compound, space group, case, experimental value, functional, remark, result
InAlSb2, P3m1, -0.75% uniaxial strain along [11-20], -, r2SCAN, -, strain averaged over the two transverse directions 0.183 %
Cu2TaZr, "P4mm, no. 99", -, -, r2SCAN, doubtful: it includes the strain energy of another functional's geometry, formation energy 0.07 eV atom⁻¹
Mo2HfN3, "P-3m1, no. 164", -, -, SevenNet-0 (machine-learned potential), doubtful: it relaxed to a cell whose proportions differ from the given one's by over 8%, volume per atom 10.7 Å3/atom
aluminium nitride, "P6_3/mmc, no. 194", -, "AlN (F-43m): smallest direct gap 5.93 eV (film, spectroscopic ellipsometry)", AM05, -, theoretical minimum direct band gap 4.870 eV
In3PAs2, P63mc, -, -, PET-OMat-S+D3(BJ) (machine-learned potential), -, minimum optical phonon frequency ω_min at the Γ point (imaginary modes negative) 27.25 cm^-1
ZnCdMgO3, "P3m1, no. 156", uniaxial [1-100] strain of -0.75%, -, PBE+D3(BJ), -, volume per atom 10.9 Å3/atom
BaSnO2, -, "sheet, on the lattice of PbSnO2", -, PBEsol, doubtful, ionization energy 4.49 eV
Mg7Li, "P-6m2, no. 187", +1% equibiaxial strain in (0001), -, PBEsol, -, minimum optical phonon frequency ω_min at the Γ point (imaginary modes negative) 97.60 cm^-1
Al2PbB2O7, "R32, no. 155", -, -, r2SCAN, -, formation energy -2.72 eV atom⁻¹
ordered Hf0.25Zr0.5Ti0.25Si, "Pm, no. 6", -, -, PBE, doubtful: it includes the strain energy of another functional's geometry, formation energy -0.85 eV atom⁻¹
SnCdS2, "R3m, no. 160", uniaxial [1-100] strain of +1.5%, -, PBE+D3(BJ), -, volume per atom 27.0 Å3/atom
δ-hafnium mononitride, -, +3.6% equibiaxial strain in (111), -, PBEsol, doubtful, strain energy 39.55 meV/atom